DFT (PBEsol) run on ordered Hf0.5Ti0.5C in P4/mmm, tetragonal finished: mass density = 9.259 g/cm^3, average nearest-neighbour interatomic distance = 2.234 Å, lattice constant a = 3.170 Å, c-axis lattice parameter = 4.468 Å, average Ti-site bond length (6 nearest neighbors) = 2.239 Å
DFT (PBE) run on ordered Mg0.25Cd0.75Te in Amm2, orthorhombic finished: conduction-band effective mass = 0.08 m_e
DFT (PBE) run on Bi3AlN4 in P-43m, on the lattice of Y3AlN4 finished: N(E) within ~0.2 eV of EF = 0.408 states/eV per atom
DFT (PBE) run on A15 Nb3Pt in Pm-3n, +1% uniaxial strain along [110] finished: N(E) within ~0.2 eV of EF = 1.219 states/eV per atom
LAK run on LaRu3As2 in P6/mmm, hexagonal, (0001) plane strained biaxially by +1.6% finished: calculated bandgap energy = 0.00 eV
MACE-MPA-0 (machine-learned potential) run on Ba2HfO4 in I4/mmm, tetragonal, P = 8 GPa finished: mean atomic volume = 16.1 Å^3/atom
Stillinger-Weber (force field) run on CdHg5S6 in Pm, monoclinic (remark: without LO-TO splitting) finished: ω_max(Γ) = 359 cm^-1
PET-OMat-S (machine-learned potential) run on PdPt2Co3O6 in C2/m, -1.2% biaxial strain in the (001) plane finished: mean atomic volume = 10.3 Å^3/atom
MACE-MPA-0 (machine-learned potential) run on Fe3Pd in C2/m, monoclinic finished: G_Hill = 36.00 GPa, Hill-averaged Young's modulus = 99.03 GPa, Poisson's ratio from the Hill-averaged bulk and shear moduli = 0.375, polycrystalline longitudinal elastic wave velocity vl = 4.547 km s⁻¹, vt (polycrystal) = 2.031 km s⁻¹, Debye temperature from elastic constants = 289.9 K
r²SCAN+D3(BJ) run on K2CuAs in Cmcm, orthorhombic, P = 3 GPa finished: calculated bandgap energy = 1.37 eV
DFT (PBEsol) run on wurtzite GaN in P63mc, +1% biaxial strain in the (0001) plane finished: calculated lowest direct bandgap = 1.805 eV; vs experimental value: unstrained GaN (wurtzite, P63mc): band gap 3.45 eV (298 K)
DFT (PBEsol) run on NbZrN2 in P-6m2 finished: mass density = 8.017 g/cm^3, average nearest-neighbour interatomic distance = 2.211 Å, lattice constant a = 3.036 Å, c-axis lattice parameter = 5.504 Å, average Nb-site bond length (6 nearest neighbors) = 2.193 Å
SCAN run on La2CoHfO6 in P4/mmm, tetragonal (remark: doubtful) finished: highest spin magnetic moment among all atomic sites = 0.982 μ_B
DFT (PBEsol) run on anatase-type tin dioxide in I4_1/amd, tetragonal finished: conduction-band effective mass = 0.22 m_e; vs experimental value: SnO2 (P42/mnm): electron mass 0.3 m_e (density-of-states)
LDA (VWN) run on CoNi2Cu3 in Pmmm, orthorhombic, uniaxial strain ε = -1% along [010] finished: N(E) within ~0.2 eV of EF = 0.853 states/eV per atom, spin polarization ratio near the Fermi energy = -55.53 %, highest spin magnetic moment among all atomic sites = 1.708 μ_B
PET-MAD-S 1.6 (machine-learned potential) run on Ga3ScAl2N6 in P31m, trigonal finished: E_form = -1.19 eV atom⁻¹
PET-OMAD-S (machine-learned potential) run on Hf4C3N in Cmmm, orthorhombic finished: K0 = 240 GPa
DFT (PBE) run on shandite Co3Sn2S2, (10-10) plane strained biaxially by +1.5% finished: highest spin magnetic moment among all atomic sites = 0.392 μ_B, elastic strain energy = 3.476 meV atom⁻¹, average in-plane stress (tensile positive) = 2.517 GPa; vs experimental value: unstrained Co3Sn2S2 (rhombohedral shandite, R-3m): ordered moment 0.28 μB (single crystal, for Co, 8 K, elastic neutron scattering)
DFT (PBEsol) run on BaSr2Cl6 in P-6, hexagonal, (0001) plane strained biaxially by -4.5% finished: mean atomic volume = 24.5 Å^3/atom
DFT (PBE) run on GeLaYO4 in I4mm, tetragonal (remark: doubtful) finished: hole eff. mass (directional harmonic avg.) = 1.838 m_e
PBE+U run on CoCr3O7 in R-3 finished: lattice constant a = 7.755 Å, c-axis lattice parameter = 14.46 Å
PET-OMat-S (machine-learned potential) run on cobalt monosilicide (CoSi) in Pmmn, orthorhombic finished: mean atomic volume = 11.2 Å^3/atom
PET-OMat-S (machine-learned potential) run on TiMn5Sn2 in Amm2, orthorhombic, (100) plane strained biaxially by +1.5% finished: elastic strain energy = 3.237 meV atom⁻¹, average in-plane stress (tensile positive) = 2.238 GPa
DFT (PBE) run on InScSi2O7 in C2, monoclinic (remark: doubtful: it includes the strain energy of another functional's geometry) finished: E_form = -2.64 eV atom⁻¹